First-principles data

We ran DFT-PBEsol on a (110) film of SiO2 (about 9 Å thick, with Se for the outermost O) (remark: doubtful) and found that its density of states within about 0.2 eV of the Fermi level is 0.131 states/eV per atom. We ran DFT-PBE on a MgGeN₂(11-20) slab [P3m1, No. 156] (4.9 Å film) and found that its surface energy is 1.25 J/m2. When a MgCoF₄(010) slab [Cmmm, No. 65] (6.6 Å film) is calculated with PBE+U, the ionization potential is 7.32 eV. We ran PBE+D3(BJ) on paraguanajuatite (Bi₂Se₃) and found that its volume is 28.1 Å³/atom. As measured, it has a volume of 28.38 Å³/atom (diffraction). When the (101) surface of epsilon-TiH2 [I4/mmm] (10.2 Å film) is calculated with DFT (LDA), the calculated band gap is 0.00 eV. As measured, bulk TiH2 (phase not stated) has a band gap of 0 eV (a metal, no gap). When the neutral Si vacancy (V_Si) (site 1 of 3) in SnSi₃Ge₄ [P3m1, No. 156] (32-atom cell) is calculated with DFT (LDA), the density of states within about 0.4 eV of the Fermi level is 0.163 states/eV per atom. When a MnFe₂(010) slab [Cmmm, No. 65] (4.0 Å film) is calculated with DFT-PBE (remark: doubtful), the surface energy is 2.37 J/m2. We ran DFT-HSE06 on the (010) surface of Hg2Zn3S4Se [Imm2] (4.0 Å film) and found that its calculated smallest direct gap is 2.442 eV. We ran rev-vdW-DF2 on a two-dimensional structure of Fe₂SSe [P4mm, No. 99] (4 layers) (remark: doubtful) and found that its density of states within about 0.2 eV of the Fermi level is 0.622 states/eV per atom. When the (101) surface of PtSi4 [P4/nbm] (7.3 Å film) is calculated with DFT-PBEsol, the calculated band gap is 0.00 eV. We ran WC on a P-on-C substitution (P_C) in TiMo₃C₂N₂ [P-3m1, No. 164] (12.5% P) and found that its density of states within about 0.4 eV of the Fermi level is 0.352 states/eV per atom. We ran MACE-MPA-0+D3(BJ) (machine-learned potential) on a GaAl₂Sb₃(11-20) slab [P3m1, No. 156] (4.4 Å film) and found that its surface energy is 0.64 J/m2.